Q: What does DFT (PBEsol) give for rhombohedral Cu2AsBr (R3m)?
A: The V/N is 20 Å3/atom.

As measured, unstrained RuSi0.5Ge0.5 (alloy, P213) has a band gap of 0.2 eV (electrical transport).
Task: estimate the GW (G0W0 from PBEsol) result for Ru2GeSi (P21) (+1.5% uniaxial strain along [100]) (remark: doubtful: the step to a band edge, which was taken from another method's bands, may not hold here).
Answer: calculated smallest valence-to-conduction band gap at the same k-point 0.339 eV

Q: What does DFT (PBEsol) give for HfZrCN (P4/mmm)?
A: The E_f is -1.5 eV/atom.

Q: What does rev-vdW-DF2 give for rhombohedral GeSb2Te4 (R3m) (remark: doubtful: the gap is so narrow that the bands may be inverted)?
A: The reciprocal of the direction-averaged inverse hole effective mass is 0.096 m_0.

Task: estimate the PET-OMat-S (machine-learned potential) result for rhombohedral Al2CuNi (R3m).
Answer: V/N 13 Å3/atom

In experiments on Cu (Fm-3m), the longitudinal speed of sound is 4759 m/s (fcc, bulk waves), the transverse speed of sound is 2.325 km/s (polycrystal, 295 K) and the Debye temperature is 315 K (3-layer polytype, calorimetric, Debye curve fitted where Cm = half of 3R).
Q: What does PET-OMAD-S (machine-learned potential) give for fcc Cu?
A: The longitudinal sound speed in the polycrystalline material is 4.869 km s⁻¹, the shear sound speed (polycrystalline) is 2.354 km s⁻¹ and the θD from elastic constants is 350.8 K.

Task: estimate the PW91 result for tetragonal Nb4N3.
Answer: DOS near EF (about ±0.2 eV) 0.401 states/eV per atom

Task: estimate the SevenNet-0 (machine-learned potential) result for tetragonal ordered Sc0.5In0.5N (P4/mmm) (under 4.5 GPa) (remark: without LO-TO splitting).
Answer: highest Γ-point phonon frequency 460 cm-1

Task: estimate the DFT-LDA result for orthorhombic MoNbN2 (Imm2).
Answer: DOS near EF (about ±0.2 eV) 0.368 states/eV per atom

In the lab, unstrained TiBaO3 (P4mm) shows a volume of 12.86 Å³/atom (diffraction).
Task: estimate the DFT (PBE) result for tetragonal perovskite TiBaO3 (+2.4% axial strain in the [001] direction).
Answer: V/N 14 Å3/atom

Task: estimate the DFT (PBE) result for KBiZr2O6 (C2/m) (+0.75% biaxial strain in the (010) plane).
Answer: V/N 19 Å3/atom

In experiments on Ge0.25Si0.75 (diamond-type random alloy, Fd-3m), the highest zone-centre phonon is 502 cm⁻¹ (film, 300 K, Raman scattering).
Task: estimate the DFT (PBEsol) result for monoclinic ordered Ge0.25Si0.75 (P2/m) ((001) in-plane biaxial strain of +2.4%) (remark: without LO-TO splitting).
Answer: highest Γ-point phonon frequency 480 cm-1